Within PBEsol, rhombohedral silver gold selenide Ag3AuSe2 (space group R32, no. 155) (remark: without LO-TO splitting) is found to have a highest optical phonon frequency at Γ of 200 cm-1. tetragonal gallium aluminum arsenide GaAl2As3 (space group I-4m2, no. 119) ((110) plane strained biaxially by -1.2%) was studied in r2SCAN (remark: without LO-TO splitting), where its highest optical phonon frequency at Γ equals 397 cm-1. Ga2PbBr6 (space group R3) (-3% biaxial strain in the (0001) plane) was studied in SevenNet-0+D3(BJ) (machine-learned potential) (remark: without LO-TO splitting), where its highest optical phonon frequency at Γ equals 264 cm-1. Within r2SCAN, pyrite-type MgO2 ((001) plane strained biaxially by -1.5%) (remark: without LO-TO splitting) is found to have a highest optical phonon frequency at Γ of 921 cm-1. Experimentally, AlB2 (P6/mmm) has a highest zone-centre phonon of 980 cm⁻¹ (hexagonal AlB2-type, Raman scattering). AlB2 (space group P6/mmm) was studied in LDA (remark: without LO-TO splitting), where its highest optical phonon frequency at Γ equals 1005 cm-1. monoclinic palladium telluride PdTe5 (space group P2/m, no. 10) (applied [100]–[010] shear of +5.4%) was studied in HISS (remark: without LO-TO splitting), where its highest optical phonon frequency at Γ equals 193 cm-1. Within PET-OMat-S+D3(BJ) (machine-learned potential), orthorhombic CdZnLa2Cs2Se6 (space group Amm2, no. 38) (remark: without LO-TO splitting) is found to have a highest optical phonon frequency at Γ of 223 cm-1. monoclinic ZnCu2GeSeSTe2 (space group Cm, no. 8) (with the lattice vectors of Cu2ZnSiSeSTe2) was studied in r2SCAN (remark: without LO-TO splitting), where its highest optical phonon frequency at Γ equals 316 cm-1. Within r2SCAN, monoclinic K2TeBr3Cl3 (space group Cm, no. 8) (with the lattice vectors of Rb2TeBr3Cl3) (remark: without LO-TO splitting) is found to have a highest optical phonon frequency at Γ of 258 cm-1. Within r2SCAN, Rb2HfFBr5 (space group I4mm) (remark: without LO-TO splitting) is found to have a highest optical phonon frequency at Γ of 567 cm-1. Within r2SCAN+D4, tetragonal Ca2OTe (space group P4/nmm, no. 129) (remark: without LO-TO splitting) is found to have a highest optical phonon frequency at Γ of 426 cm-1. Within PET-OMat-S (machine-learned potential), orthorhombic tantalum vanadium germanide TaV2Ge6 (space group C222, no. 21) (remark: without LO-TO splitting) is found to have a highest optical phonon frequency at Γ of 268 cm-1. Within r2SCAN, Ta2Ti (space group I4/mmm) (remark: without LO-TO splitting) is found to have a highest optical phonon frequency at Γ of 209 cm-1. Within MACE-MPA-0 (machine-learned potential), triclinic SnHgAg2S2TeSe (space group P1, no. 1) (remark: without LO-TO splitting) is found to have a highest optical phonon frequency at Γ of 277 cm-1. tetragonal Cd2SiS4 (space group I-42m, no. 121) (with the lattice vectors of Hg2SiS4) was studied in r2SCAN (remark: without LO-TO splitting), where its highest optical phonon frequency at Γ equals 525 cm-1. Within r2SCAN, Pb2SeTe (space group Pmm2) (remark: without LO-TO splitting) is found to have a highest optical phonon frequency at Γ of 94 cm-1. rhombohedral MgCaAsI (space group R-3m, no. 166) was studied in rVV10 (remark: without LO-TO splitting), where its highest optical phonon frequency at Γ equals 276 cm-1. CsKAuAs (space group Ama2) was studied in HSEsol+SOC (remark: without LO-TO splitting), where its highest optical phonon frequency at Γ equals 219 cm-1. tetragonal Ir2LaB2N (space group I4/mmm, no. 139) was studied in LDA (remark: without LO-TO splitting), where its highest optical phonon frequency at Γ equals 1153 cm-1. Pd3Al2 (space group I4/mmm) was studied in PET-OMAD-S (machine-learned potential) (remark: without LO-TO splitting), where its highest optical phonon frequency at Γ equals 302 cm-1. rhombohedral Mg3Pb4Se2Te5 (space group R3m, no. 160) was studied in PBEsol (remark: without LO-TO splitting), where its highest optical phonon frequency at Γ equals 271 cm-1. orthorhombic tin oxide SnO (space group Pmn21, no. 31) was studied in r2SCAN+rVV10 (remark: without LO-TO splitting), where its highest optical phonon frequency at Γ equals 527 cm-1. Within MACE-MPA-0 (machine-learned potential), Ni2Cu3 (space group C2/m) (remark: without LO-TO splitting) is found to have a highest optical phonon frequency at Γ of 229 cm-1. Within rVV10, monoclinic PtGeS2Se (space group C2/m, no. 12) (remark: without LO-TO splitting) is found to have a highest optical phonon frequency at Γ of 380 cm-1. Within MACE-MPA-0 (machine-learned potential), rhombohedral calcium zirconium oxide CaZrO3 (space group R-3c, no. 167) (remark: without LO-TO splitting) is found to have a highest optical phonon frequency at Γ of 741 cm-1. Within PBEsol, rhombohedral AlB6N4P3 (space group R3m, no. 160) (remark: without LO-TO splitting) is found to have a highest optical phonon frequency at Γ of 1120 cm-1. tetragonal AgCu5 intermetallic (space group P4/mmm, no. 123) (at p = 5 GPa) was studied in PBEsol (remark: without LO-TO splitting), where its highest optical phonon frequency at Γ equals 268 cm-1. tetragonal Ti2LaSi2N (space group I4/mmm, no. 139) was studied in PBEsol (remark: without LO-TO splitting), where its highest optical phonon frequency at Γ equals 977 cm-1. rhombohedral sodium lithium bismuth iodide NaLi2BiI6 (space group R3, no. 146) was studied in PET-OMat-S (machine-learned potential) (remark: without LO-TO splitting), where its highest optical phonon frequency at Γ equals 196 cm-1. Within MACE-MPA-0+D3(BJ) (machine-learned potential), ScOBr (space group Imma) (remark: without LO-TO splitting) is found to have a highest optical phonon frequency at Γ of 563 cm-1. Within r2SCAN, rhombohedral Pb5S4Te (space group R-3m, no. 166) ((11-20) plane strained biaxially by -2%) (remark: without LO-TO splitting) is found to have a highest optical phonon frequency at Γ of 238 cm-1. Within PBEsol, trigonal PbAs2O6 (space group P-31m, no. 162) (remark: without LO-TO splitting) is found to have a highest optical phonon frequency at Γ of 713 cm-1.